* Ga1 O4 Sc1 Zn1 in R3m, +1.2% biaxial strain in the (0001) plane: DFT-r2SCAN lattice constant a 3.321 Å, lattice constant c 25.28 Å, density 5.035 g/cm³, mean distance to the nearest neighbour 1.973 Å, shortest distance from Sc to its first shell of neighbours 2.151 Å, longest distance from Sc to its first shell of neighbours 2.162 Å
* Al1 Cu2 Ga1 S4 in I-4: DFT-HSE06 lattice constant a 5.357 Å, lattice constant c 10.50 Å, density 3.878 g/cm³, mean distance to the nearest neighbour 2.285 Å, shortest distance from S to its first shell of neighbours 2.264 Å, longest distance from S to its first shell of neighbours 2.333 Å
* Ga1 In3 S1 Se3 in Cm, +2% biaxial strain in the (100) plane: HSE06+D3 lattice constant a 16.79 Å, lattice constant b 3.992 Å, lattice constant c 6.931 Å, density 4.927 g/cm³, mean distance to the nearest neighbour 2.546 Å, shortest distance from Se to its first shell of neighbours 2.478 Å
* CO2 phase III, at 4 GPa: HSE06+D3 lattice constant a 5.045 Å, lattice constant b 4.546 Å, lattice constant c 6.194 Å, density 2.057 g/cm³, mean distance to the nearest neighbour 1.160 Å, shortest distance from O to its first shell of neighbours 1.160 Å; vs measured: CO2 (solid, Pa-3) at ambient pressure: density = 1564 kg/m³ (194.75 K, solid at sublimation point)
* As1 B1 Ga1 P1 in R3m, +1.2% biaxial strain in the (0001) plane: DFT-HSE06 lattice constant a 3.654 Å, lattice constant c 17.86 Å, density 4.498 g/cm³, mean distance to the nearest neighbour 2.103 Å, shortest distance from P to its first shell of neighbours 1.956 Å, longest distance from P to its first shell of neighbours 1.956 Å
* TiRuAl5 in P4/mmm, -2% biaxial strain in the (001) plane: DFT-r2SCAN lattice constant a 4.032 Å, lattice constant c 6.718 Å, density 4.316 g/cm³, mean distance to the nearest neighbour 2.556 Å, shortest distance from Ru to its first shell of neighbours 2.455 Å, longest distance from Ru to its first shell of neighbours 2.455 Å
* F6 Hg1 Mo1 in R-3m: rev-vdW-DF2 (remark: doubtful) lattice constant a 5.620 Å, lattice constant c 15.98 Å
* Cr4 Se8 Ti1 in P-3m1: DFT-PBEsol lattice constant a 7.061 Å, lattice constant c 5.681 Å, density 6.009 g/cm³, mean distance to the nearest neighbour 2.487 Å
* CsTmS2 in P63/mmc: DFT-PBEsol lattice constant a 4.020 Å, lattice constant c 15.70 Å, density 5.533 g/cm³, mean distance to the nearest neighbour 2.893 Å; vs measured: a = 4.02 Å
* Ag1 In1 Sn2 Te4 in P2/m: DFT-r2SCAN lattice constant a 7.507 Å, lattice constant b 4.394 Å, lattice constant c 7.585 Å, density 6.832 g/cm³, mean distance to the nearest neighbour 3.054 Å, β of the conventional cell 109.5 °
* K1 Nb1 O3 in Pm-3m, at 4 GPa: DFT-HSE06 lattice constant a 3.956 Å, density 4.828 g/cm³, mean distance to the nearest neighbour 2.142 Å, shortest distance from K to its first shell of neighbours 2.797 Å, longest distance from K to its first shell of neighbours 2.797 Å, change in volume -1.881 %; vs measured: K1 Nb1 O3 (cubic perovskite, Pm-3m) at ambient pressure: a = 4.007 Å, density = 4.634 g/cm³ (calculated from crystal structure)
* Cu1 Ni2 Se6 in C2/m: DFT-PBEsol lattice constant a 11.10 Å, lattice constant b 3.567 Å, lattice constant c 7.922 Å, density 6.947 g/cm³, mean distance to the nearest neighbour 2.384 Å, β of the conventional cell 93.56 °